- beta-MoGe2 [I4/mmm], +1.2% biaxial strain in the (100) plane: MS2 calculated band gap 0.0 eV; vs measured: unstrained MoGe2 (phase not stated): band gap 0 eV (metallic, no gap)
- AgGa4AlSe8 [P-42m]: HSE06 calculated band gap 1.5 eV
- CsIn2P [I4_1/amd]: HSE06 calculated band gap 0.0 eV
- YTaN2O [P4mm], under 2.5 GPa: HSE06 calculated band gap 2.0 eV; vs measured: YTaN2O (alloy, Pnma) at ambient pressure: band gap 2.1 eV (diffuse reflectance)
- BeCd5Te6 [P3m1], under biaxial strain of -1.2% in the (11-20) plane: HSE06 calculated band gap 1.7 eV
- Sc3As2S [P-3m1]: HSE12s calculated band gap 0.0 eV
- Li7Nb12N24 [P-1], on the lattice of Li7Nb12O24: SG4 calculated band gap 0.0 eV
- MgCd2Zn3Te6 [P3m1]: HSE06 calculated band gap 1.8 eV
- AsSeBr [P6_3mc]: GW (G0W0@LDA) calculated band gap 1.5 eV
- nickel metaborate [C2/c], parallel spins: HSE06 calculated band gap 5.0 eV
- LaTiNi2Ge2 [P-3m1]: PBEsol calculated band gap 0.0 eV
- rhombohedral perovskite potassium niobate, +2.25% [11-20]/[1-100] shear strain: DSH calculated band gap 4.8 eV